DFT results

TiSiO4 (P-3m1) was studied in MACE-MPA-0 (machine-learned potential), where its C44 equals 18.06 GPa, its isotropic Poisson ratio (VRH) equals 0.386, its aggregate compressional wave velocity VP equals 8.817 km s⁻¹, its vt (polycrystal) equals 3.799 km s⁻¹ and its Debye characteristic temperature from elastic data equals 466.4 K. Within PBE, AlN (-1% biaxial strain in the (0001) plane) is found to have a volume per atom of 10 Å³/atom. Measurements on unstrained AlN (P63mc) find a volume of 10.43 Å³/atom (diffraction). Within PBE+D3, In (I4/mmm) is found to have a volume per atom of 27 Å³/atom. In experiments on it, the volume is 25.49 Å³/atom (diffraction). zinc-blende ZnSe (F-43m) (-2.4% uniaxial strain along [110]) was studied in GLLB-SC, where its electron effective mass equals 0.12 m₀. In experiments on unstrained ZnSe (F-43m), the electron mass is 0.16 m_e (298 K, density-of-states). Within PET-OMat-S (machine-learned potential), WC (P63mc) is found to have a volume per atom of 13 Å³/atom. Experiment gives WC (P-6m2) a volume of 10.32 Å³/atom (diffraction). In2GaSb2Bi (Imm2) (-4.5% uniaxial strain along [001]) was studied in PBEsol, where its cell length a equals 4.651 angstrom, its lattice constant b equals 4.665 angstrom, its lattice parameter c equals 18.39 angstrom, its volumetric mass density equals 6.258 g/cm^3, its mean nearest-neighbour (NN) spacing equals 2.761 angstrom and its minimum first-shell distance around Ga equals 2.699 angstrom. NaMnSb (P4/nmm) (-2% uniaxial strain along [110]) was studied in PBEsol, where its magnetic moment per atom equals 0.0 μB/atom. rhombohedral BaTiO3 (+1.6% biaxial strain in the (0001) plane) was studied in HSE06, where its computed bandgap equals 4.1 eV. As measured, unstrained BaTiO3 (perovskite, P4mm) has a band gap of 3.3 eV (approximate).